| crystal | space group | system | theory | remark | result | experiment |
|---|---|---|---|---|---|---|
| tetragonal Sr4PBiS | I4mm, tetragonal | - | DFT-PBEsol | - | directional harmonic mean hole mass ⟨1/mh*⟩⁻¹ 0.402 mₑ | - |
| tetragonal ordered Cd0.5Zn0.5Te | P-4m2, tetragonal | - | HSE06+BSE | - | median optical excitation energy 3.982 eV | - |
| trigonal BaIrPtO6 | P312, trigonal | - | DFT-HSE06 | - | unit-cell parameter a 5.259 Å; lattice parameter c 5.735 Å; ρ 7.501 g/cm3; average distance from each atom to its closest neighbor 2.026 Å; shortest Pt–X distance (X in the first shell) 1.998 Å; distance from platinum to the furthest atom in its first coordination sphere 1.998 Å | - |
| orthorhombic HfSnO4 | Cmmm, orthorhombic | - | DFT-HSE06 | - | atomic volume 12.2 Å³ per atom | - |
| NaCl-type SnSe | - | - | RPA@r2SCAN | doubtful: it includes the strain energy of another functional's geometry | formation enthalpy -0.41 eV atom⁻¹ | SnSe (Pnma): formation enthalpy = -88.7 kJ/mol (298.15 K) |
| rhombohedral Rh | R-3m, rhombohedral | at 1.5 gigapascals | TASK | - | theoretical band gap Eg 0.00 eV | Rh (Fm-3m) at ambient pressure: band gap = 0 eV (a metal, no gap) |
| LaPt2Sn2 | P4/nmm | - | DFT-r2SCAN | - | electronic density of states near the Fermi level (within about 0.2 eV) 0.496 states/eV per atom | - |
| orthorhombic Ru4CoCu3Al8 | Amm2, orthorhombic | - | PET-OMat-S (machine-learned potential) | - | bulk elastic modulus 156 GPa | - |
| orthorhombic CaLa2CoBi | Imma, orthorhombic | under biaxial strain of +1% in the (001) plane | vdW-DF3-opt1 | - | electronic density of states near the Fermi level (within about 0.2 eV) 0.730 states/eV per atom | - |
| orthorhombic ordered ScSe0.25S0.75 | Cmmm, orthorhombic | - | DFT-PBEsol | - | electronic density of states near the Fermi level (within about 0.2 eV) 0.473 states/eV per atom | - |
| orthorhombic Mo5CoPd3Pt | Pmm2, orthorhombic | - | optPBE-vdW | - | theoretical band gap Eg 0.00 eV | - |
| triclinic C12H12Br4CuN2 | P-1, triclinic | under biaxial strain of +0.8% in the (100) plane | PBEsol+DMFT | - | maximum dynamically screened moment of a d shell in the paramagnetic state 0.182 μ_B; max. instantaneous d moment 0.544 μ_B | - |